Simulation summary

CuIn in P6_3/mmc, No. 194 (-1.5% uniaxial deformation along [1-100]) was studied in DFT-PBEsol, where its DOS near EF (about ±0.2 eV) equals 0.439 states/eV per atom, its average Fermi velocity equals 10.07 10⁵ m/s, its strain-induced change in total energy equals 0.738 meV per atom and its uniaxial stress σ (positive in tension) equals -0.706 GPa.

Experimentally, RbIO3 (Pm-3m) has a volume of 18.47 Å³/atom (diffraction). RbIO3 in Pmn2_1, No. 31 was studied in MACE-MPA-0 (machine-learned potential), where its V/N equals 20.0 Å3/atom.

AlB2-type WB2 in P6/mmm, No. 191 was studied in OFR2, where its DOS near EF (about ±0.4 eV) equals 0.437 states/eV per atom.

Within PET-OMAD-S (machine-learned potential), TiAgZnSn in P4mm, No. 99 (remark: without LO-TO splitting) is found to have an ω_max(Γ) of 231 cm⁻¹.

AgHg2AlS4 in I-42m, No. 121 was studied in SOGGA11-X, where its calculated smallest valence-to-conduction band gap at the same k-point equals 3.372 eV.

Within DFT-r2SCAN, PdRh3 in P4/mmm is found to have a basal-plane ρλ of 4.120 10⁻¹⁶ Ω m² and an out-of-plane (c-axis) ρλ product of 5.517 10⁻¹⁶ Ω m².

Pt2CuIn in P4/mmm, No. 123 was studied in DFT-HSE06, where its lowest zone-center optical phonon frequency (negative if imaginary) equals 102.5 cm⁻¹.

Within DFT (LDA), BaBeSi in Pnma, No. 62 is found to have a DOS near EF (about ±0.4 eV) of 0.294 states/eV per atom, a Hill shear modulus of 19.34 GPa, a Hill-averaged Young's modulus of 50.42 GPa, a Poisson's ratio (Hill) of 0.304, a speed of sound (longitudinal, polycrystalline) of 4.126 km/s and a polycrystalline transverse sound velocity of 2.191 km/s.

TaIrCoAl in R3m, No. 160 was studied in r2SCAN+rVV10, where its electron effective mass equals 0.30 m0.

MgCd3SeTe3 in Cm, No. 8 was studied in DFT-r2SCAN, where its V/N equals 33.2 Å3/atom.

Within DFT-PBEsol, Ti2CuPd5 in I4/mmm (-2.4% biaxial strain in the (001) plane) is found to have a spin polarization around the Fermi energy of 44.51 %, a largest on-site spin moment of 0.376 μB, a strain-induced change in total energy of 14.41 meV per atom and an average in-plane stress (tensile positive) of -7.184 GPa.

Within DFT-HSE06, YMgAl in P-62m, No. 189 is found to have a DOS near EF (about ±0.2 eV) of 0.397 states/eV per atom.

Within DFT-PBEsol, ZrMo2AlN4 in P3m1, No. 156 is found to have a lowest zone-center optical phonon frequency (negative if imaginary) of 64.31 cm⁻¹.

Sr3CaS2O2 in P4/mmm, No. 123 was studied in DFT-PBEsol, where its direction-averaged optical dielectric constant equals 4.635, its n∞ (orientational average) equals 2.153 and its ne − no equals -0.011.

LaRuRhP2 in I-4m2, No. 119 was studied in DFT-HSE06, where its V/N equals 17.5 Å3/atom.

K2CuBi in Cmcm, No. 63 was studied in r2SCAN+D4, where its hole effective mass (harmonic mean over directions) equals 1.318 m0.

YPdAuAg in I-4m2, No. 119 was studied in DFT-r2SCAN, where its crystal density equals 11.03 g/cm³, its average nearest-neighbor distance equals 2.982 angstrom, its a-axis length equals 4.235 angstrom, its c-axis lattice parameter equals 8.397 angstrom and its average distance from the Y site to its 12 nearest neighbors equals 2.986 angstrom.

Within DFT-PBEsol, HfVO4 in I4_1md, No. 109 is found to have a V/N of 11.0 Å3/atom.

Within r2SCAN+D3(BJ), WMoSSe3 in P3m1, No. 156 is found to have a crystal density of 7.668 g/cm³, an average nearest-neighbor distance of 2.487 angstrom, an a-axis length of 3.266 angstrom, a c-axis lattice parameter of 12.87 angstrom and an average distance from the W site to its 6 nearest neighbors of 2.522 angstrom.

Within DFT-HSE06, BaSr2Bi2 in P-3m1 (remark: doubtful: two programs disagree under PBEsol) is found to have a V/N of 44.7 Å3/atom.

Li3Ag in Cmmm, No. 65 was studied in DFT-PBEsol, where its V/N equals 16.3 Å3/atom.

Within DFT-r2SCAN, Hf3TiCN2 in I4mm, No. 107 is found to have a ρ(300 K) of 42.1 μΩ·cm.

Measurements on Zn (distorted hcp, P63/mmc) find a density of 7.14 g/cm³ (298 K). Within DFT-r2SCAN, face-centered cubic Zn is found to have a crystal density of 7.603 g/cm³, an average nearest-neighbor distance of 2.723 angstrom, an a-axis length of 3.851 angstrom and a minimum Zn–neighbor distance d_min of 2.723 angstrom.

CaMoN2 in P6_3/mmc, No. 194 was studied in optB88-vdW (remark: doubtful: the gap is so narrow that the bands may be crossed or inverted), where its calculated band gap Eg equals 0.04 eV.

FrAgF5 in C2/m, No. 12 was studied in DFT-HSE06, where its DOS near EF (about ±0.2 eV) equals 0.060 states/eV per atom.

LaSn3P4 in Pm-3m, No. 221 was studied in DFT-r2SCAN (remark: doubtful: the cell and its end members may not have kept one structure), where its energy relative to the composition-weighted average of SnP and LaP in their Fm-3m forms equals 116.6 meV per atom.

Within DFT-HSE06, BePbZn2S4 in I-42m is found to have a lowest zone-center optical phonon frequency (negative if imaginary) of 67.72 cm⁻¹.

Within rMS-RPBEl, K2PBr5 in C2, No. 5 is found to have a V/N of 47.2 Å3/atom.

Within AM05, Cu2HgTiS4 in I-42m is found to have a lowest zone-center optical phonon frequency (negative if imaginary) of 41.17 cm⁻¹.

Within BEEF-vdW, MgHfRuRh in F-43m, No. 216 is found to have a calculated band gap Eg of 0.00 eV.

ScCu2Si2 in I4/mmm, No. 139 was studied in DFT (LDA), where its DOS near EF (about ±0.2 eV) equals 0.225 states/eV per atom.

Within r2SCAN+rVV10, ReTe2 in P6_3/mmc, No. 194 is found to have a lowest zone-center optical phonon frequency (negative if imaginary) of 21.42 cm⁻¹.